[r2SCAN+U] Rb2CuCdF6 [Cmmm]: V/N = 15.4 Å³ per atom
[r2SCAN+rVV10] Cu2RbP2S6 [P-1, No. 2]: V/N = 24.6 Å³ per atom
[r2SCAN] CrSb2 [C2/c, No. 15]: V/N = 25.5 Å³ per atom [measured: CrSb2 (Pnnm): volume = 22.59 Å³/atom (diffraction)]
[r2SCAN] Ga3AgCa [Cmcm, No. 63]: V/N = 20.1 Å³ per atom
[r2SCAN] Zn2AgPt [P4/mmm, No. 123]: V/N = 14.9 Å³ per atom
[r2SCAN] YTb2SmN4 [P2/m, No. 10]: V/N = 15.2 Å³ per atom
[r2SCAN+rVV10] CuLa6Te2 [P-62m, No. 189]: V/N = 30.9 Å³ per atom
[r2SCAN+rVV10] RhNi2Se6 [C2/m, No. 12]: V/N = 18.5 Å³ per atom
[r2SCAN] Nd2Ti2O7 [P21]: V/N = 12.4 Å³ per atom [measured: volume = 12.25 Å³/atom (diffraction)]
[r2SCAN+U] VAl2ZnO6 [C2/c, No. 15]: V/N = 10.8 Å³ per atom
[r2SCAN+rVV10] Sn2PaCs3Te6 [C2/m, No. 12]: V/N = 40.2 Å³ per atom
[r2SCAN] La2IrCuGe4 [Amm2]: V/N = 20.5 Å³ per atom
[r2SCAN] RuMgLa2Sr2O8 [P4/mmm, No. 123]: V/N = 13.6 Å³ per atom
[r2SCAN] Ga3AgK2F12 [R-3m, No. 166]: V/N = 14.5 Å³ per atom
[r2SCAN] Ac3Ga5SnO14 [P321]: V/N = 14.0 Å³ per atom
[r2SCAN] Pd4AgAu [Cmmm]: V/N = 15.7 Å³ per atom